DFT results

AlO₄W in No. 2 was studied in G₀W₀@r2SCAN, where its least direct gap by G0W0 from r2SCAN equals 2.26 eV and its excess of the least direct gap over the band gap by G0W0 from r2SCAN equals 0.17 eV.
Within r²SCAN, Fe₈Nb₃Sc in No. 164 is found to have a volume of 13.9 Å³ per atom.
Pt2SeS in P-4m2 was studied in HSE06, where its theoretical least direct gap equals 1.53 eV, its density equals 10.37 g/cm³ and its energy above competing phases equals 16 meV/atom.
NOP in No. 174 was studied in r²SCAN, where its formation energy equals -1.09 eV per atom. Experimentally, NOP (alloy, I-42d) has a formation enthalpy of -371.7 kJ/mol, or -1.284 eV/atom (298 K, high-temperature solution calorimetry in sodium molybdate melt).
Within r²SCAN, Ag₂CdS₃SeSi in No. 8 is found to have a bulk modulus of 59 GPa.
A (301)-oriented surface of orthorhombic NiO₃Y perovskite was studied in r²SCAN, where its surface energy equals 1.59 J/m².
CuFe₂Zr in No. 63 was studied in r²SCAN, where its formation energy equals 0.04 eV per atom.
Nb₂O₅Ta in No. 2 was studied in r²SCAN (remark: the magnetic order is undecided), where its largest atomic moment equals 0.07 μB, its magnetisation equals 0.02 T and its size of the spin polarisation at Fermi level equals 6 %.